| Formula | Space group | Case | observed | Functional | Volume [Å³ per atom] |
|---|---|---|---|---|---|
| Ga2BeSiP4 | I-4, tetragonal | - | - | r2SCAN+rVV10 | 18.2 |
| B1 scandium mononitride | - | - | volume 10.94 Å³/atom (diffraction) | r2SCAN | 11.4 |
| BiAu2AgO | P1, triclinic | - | - | r2SCAN+rVV10 | 19.1 |
| AlScPdTe5 | R-3m, rhombohedral | spin-unpolarized | - | r2SCAN+rVV10 | 28.9 |
| Sr4Mo4O11 | C2/m | - | - | r2SCAN | 13.1 |
| Y4Co3IO14 | R-3m | - | - | r2SCAN+U | 11.7 |
| AlGe5 | Pmma, orthorhombic | - | - | r2SCAN | 21.8 |
| V4NiCdMg2Cu2O16 | C2/m, monoclinic | - | - | r2SCAN+U | 11.3 |
| CoBiYS5 | Pmc2_1, orthorhombic | - | - | r2SCAN+rVV10 | 19.1 |
| PtIrCoFe | P4mm, tetragonal | - | - | r2SCAN | 13.3 |
| Mn3Sc2Si | P6_3/mmc, hexagonal | - | - | r2SCAN | 16.1 |
| Au3Ag4Ca3 | P2_1/m, monoclinic | - | - | r2SCAN | 21.9 |
| Sn2NiCo3 | P-3, trigonal | - | - | r2SCAN | 15.4 |
| Cs2EuO2 | P-1 | - | - | r2SCAN | 45.8 |
| RbSr2AsI2 | P-3m1 | - | - | r2SCAN | 39.8 |
| Ba5SrAuScHf2Ti2O18 | Cm | - | - | r2SCAN | 14.1 |
| Ba3RuO5 | C2/m | - | - | r2SCAN | 16.7 |
| Li3Be2PO4F4 | C2, monoclinic | spin-unpolarized | - | r2SCAN | 9.2 |
| SbAsO5 | P2_12_12_1, orthorhombic | spin-unpolarized | SbAsO5 (P212121): volume 14.04 Å³/atom (diffraction) | r2SCAN+rVV10 | 12.3 |
| LuBa2O5 | P1, triclinic | - | - | r2SCAN | 17.0 |
| K3Cl3O8 | P3m1, trigonal | spin-unpolarized | - | r2SCAN | 18.2 |
| Mn6NiMg7O14 | R-3, rhombohedral | - | - | r2SCAN+U | 10.0 |
| Sc3TmO6 | P-1, triclinic | - | - | r2SCAN | 12.4 |
| RuSrO4 | P2_1/c, monoclinic | - | - | r2SCAN | 14.1 |